DFT results

r2SCAN+rVV10 run on AlHf6P2 (P4/ncc) finished: volumetric mass density = 11.73 g/cm^3, formation energy ΔE_cp relative to the most competing phases = -31 meV/atom, cohesive energy = 6.57 eV atom⁻¹, Fermi-level density of states = 0.23 per eV per atom
r²SCAN run on Sn2Co3Sc3Ge (P-62m) finished: largest local moment = 1.62 Bohr magnetons, μ_0M_s = 0.00 T, modulus of the electron spin polarization P(E_F) = 0.00 %, min(E_non-FM) − E_FM = -12.5 meV per magnetic atom
r2SCAN+U run on Fe2Ni3Mg6O12 (C2/m) finished: largest local moment = 3.97 Bohr magnetons, μ_0M_s = 0.00 T, min(E_non-FM) − E_FM = -142 meV per magnetic atom
r²SCAN run on PdGeO4 (P21/c), (11-1) surface finished: VBM depth below vacuum = 7.76 eV
r²SCAN run on Y2Ge3N4 (Pma2) finished: ΔE_f = -0.80 eV atom⁻¹
r²SCAN run on LaFeGeSi (Cmcm) (remark: the magnetic order is undecided) finished: largest local moment = 2.86 Bohr magnetons, μ_0M_s = 0.00 T, modulus of the electron spin polarization P(E_F) = 0.00 %, min(E_non-FM) − E_FM = -1 meV per magnetic atom
r2SCAN+rVV10 run on BeZnTe2 (Pna21) finished: cell volume per atom = 25.1 Å³/atom
r²SCAN run on Co2NiGe (F-43m) finished: cell volume per atom = 11.6 Å³/atom
r2SCAN+rVV10 run on W3S7 (C2) finished: cell volume per atom = 19.6 Å³/atom
r²SCAN run on lanthanum(III) oxide (Pnma) finished: incompressibility = 108 GPa; vs measured: La2O3 (A-type hexagonal, P-3m1): bulk modulus 113 GPa
r2SCAN+rVV10 run on bismuth (I4/mcm) finished: cell volume per atom = 32.0 Å³/atom; vs measured: Bi (R-3m): volume 35.38 Å³/atom (diffraction)
r²SCAN run on SrBaK2O3 (R3m), spin-unpolarized finished: volumetric mass density = 4.06 g/cm^3, cohesive energy = 4.08 eV atom⁻¹
r²SCAN run on Sn8MgCs6(111) surface (Pa-3) finished: VBM depth below vacuum = 2.55 eV
r2SCAN+rVV10 run on BAsF6 (P63/mmc) finished: ΔE_f = -2.40 eV atom⁻¹
r2SCAN+rVV10 run on Mn8Rh7Cu (Pm-3m) finished: largest local moment = 3.85 Bohr magnetons, μ_0M_s = 0.00 T, modulus of the electron spin polarization P(E_F) = 0.00 %, min(E_non-FM) − E_FM = -60 meV per magnetic atom
r2SCAN+rVV10 run on CoNbP2 (P-3m1) finished: magnetic moment per atom = 0.00 μ_B/atom
r²SCAN run on RbPO3 (P212121) finished: magnetic moment per atom = 0.00 μ_B/atom
PBEsol+DMFT at 600 K with a fixed double counting, paramagnetic run on AlFe24Ti6Si17 (Immm) finished: E_g (DMFT, paramagnetic) = 0.0 eV, DFT+DMFT mass enhancement factor = 1.20, linear specific-heat coefficient γ (DMFT, per f.u.) = 9.5 mJ/(mol K²), largest equal-time local moment ⟨m_z²⟩^(1/2) from dynamical mean-field theory (DMFT) = 1.59 Bohr magnetons, maximum persistent local moment μ_loc (one Cartesian component, paramagnetic DMFT) = 0.07 Bohr magnetons
r²SCAN run on FeTiSi (Pnma) finished: magnetic moment per atom = 0.66 μ_B/atom
r2SCAN+rVV10 run on ScFe2SbS5 (P21/m) finished: ΔE_f = -0.89 eV atom⁻¹
r2SCAN+U run on Ni3SiO5 (P21/m) finished: cell volume per atom = 9.5 Å³/atom
r²SCAN run on Zn4Fe2Lu (I4/mmm) finished: ΔE_f = -0.17 eV atom⁻¹
HSE06 run on TiTcO4 (Cmmm) finished: calculated minimum direct band gap = 2.27 eV
r²SCAN run on ordered Ba1.5Sr0.5TiTcO6 (Pn-3m) finished: magnetic moment per atom = 0.00 μ_B/atom